Computed values

cubic lanthanum sesquioxide by BEEF-vdW => V/N 18.8 Å3/atom; vs lab value: volume 18.62 Å³/atom (diffraction)
cubic ScF3 (scandium(III) fluoride) (Pm-3m, #221) by vdW-DF3-opt2 => incompressibility 94 GPa; vs lab value: bulk modulus 60 GPa (powder, high-pressure diffraction in silicone oil)
PrLuSe3 (Cmcm), on the r2SCAN+rVV10 structure by r2SCANh (remark: 4f levels left out) => calculated band gap 1.21 eV; vs lab value: band gap 1.56 eV (powder, diffuse reflectance)
orthorhombic Ba2YCu3O7 (yttrium barium cuprate) (Pmmm, #47) by RPBE => spin contribution to the Cu magnetic moment 0.00 μB
NaMgF3 (Pnma) by BLYP => calculated band gap 6.76 eV
monoclinic Na2Ti6O13 (disodium hexatitanate) (C2/m, #12) by HSEsol => ΔH_f -3.11 eV/atom; vs lab value: formation enthalpy -6320 kJ/mol, or -3.12 eV/atom (powder, 298.15 K, hydrofluoric acid solution calorimetry)
FeTe2O5Br (P21/c) by r2SCANh => Debye temperature 243 K
tenorite (copper monoxide) by r2SCAN+D3 => ΔH_f -0.74 eV/atom; vs lab value: formation enthalpy -156.1 kJ/mol (298 K)
monoclinic Mg7Si4O14(OH)2 (C2, #5) by vdW-DF2 => V/N 9.8 Å3/atom; vs lab value: Mg7Si4O14(OH)2 (Pmma): volume 9.28 Å³/atom (diffraction)
CoBr2 (P-3m1), on the r2SCAN+U+rVV10 structure by G0W0 from r2SCAN+U => calculated minimum direct energy gap 4.34 eV; vs lab value: CoBr2 (P-3m1): band gap 3.0 eV (film, 1 layer, scanning tunnelling spectroscopy)
monoclinic SrSeO4 (strontium selenate) (P21/c, #14) by r2SCAN0 => a-axis lattice constant 6.846 Å, length of lattice vector b 7.312 Å, unit-cell parameter c 8.616 Å, β angle 127.01 degrees; vs lab value: b = 7.34 Å (single crystal, single-crystal X-ray diffraction, on the paper's own axes)
Na2IrO3 (C2/m) by r2SCAN+D4 => spin contribution to the Ir magnetic moment 0.45 μB; vs lab value: ordered moment 0.22 μB (for Ir, zigzag order, neutron diffraction)